Calculated properties

Crystal  Symmetry  System  Functional  Remark  Result  experimental value
Ta4V2C3  P3m1, trigonal  -  r2SCAN meta-GGA  -  volume per atom 13 A^3/atom  -
BiNbO4  P2/c  -  HSE06 hybrid DFT  -  avg. NN distance at the Bi site (6 neighbors) 2.377 Å  -
CdSi  Cmcm, orthorhombic  -  DFT (PBEsol)  doubtful: the cell's symmetry or starting geometry may have kept it from a lower structure  volume per atom 22 A^3/atom  -
CsRb3Co2O4  Amm2, orthorhombic  -  r2SCAN meta-GGA  -  volume per atom 24 A^3/atom  -
NaInSe2  P-3m1, trigonal  biaxially strained by -2% in the (0001) plane  DFT (PBEsol)  -  volume per atom 23 A^3/atom  unstrained NaInSe2 (R-3m): volume = 23.79 Å³/atom (diffraction)
In2Se  P-3m1, trigonal  -  HSE03  -  lowest q = 0 optical phonon frequency ν_opt (minus sign if imaginary) 76.54 1/cm  -
TiSi3C4  P3m1  -  r2SCAN meta-GGA  -  volume per atom 11 A^3/atom  -
CuScBiCrO6  Cm  -  DFT (PBEsol)  -  DOS near EF (about ±0.4 eV) 0.356 states/eV per atom; spin polarisation near the Fermi level 74.95 %; max. atomic spin moment ms 1.544 Bohr magnetons  -
Mn2FeSi  F-43m, cubic  -  HISS  not the ground state; doubtful: the cell isn't fully relaxed  lowest q = 0 optical phonon frequency ν_opt (minus sign if imaginary) -446.3 1/cm  -
Al2BP3  P3m1, trigonal  +3% [0001] uniaxial strain  r2SCAN meta-GGA  -  calculated E_gap 1.2 eV  -
Ge3Si  Pmma, orthorhombic  biaxially strained by -1.5% in the (010) plane  rVV10  -  lowest q = 0 optical phonon frequency ν_opt (minus sign if imaginary) 67.11 1/cm  -
Cr3Si-type V3Au  -  -  vdW-DF3-opt2  -  volume per atom 14 A^3/atom  V3Au (Pm-3m): volume = 15.57 Å³/atom (diffraction)
La2Pd2PBiO2  P4mm, tetragonal  -  PBEsol+DMFT  -  largest screened d-shell local moment in the paramagnetic phase 0.024 Bohr magnetons; instantaneous d-shell moment (maximum over sites) 0.760 Bohr magnetons; ratio of the quasiparticle effective mass to the band mass 1.018  -
Ag3NbS2TeSe  Cm, monoclinic  biaxially strained by +1% in the (001) plane  r2SCAN meta-GGA  -  elastic strain energy 1.013 meV/atom; average in-plane normal stress (+ tensile, − compressive) 0.534 GPa  -
Cu2ZnPd  Fm-3m  -  DFT (PBEsol)  -  E_form -0.2 eV per atom  -
Ti6Ge2Si  P-62m, hexagonal  -  DFT (PBEsol)  -  room-temperature resistivity 29 μΩ cm  -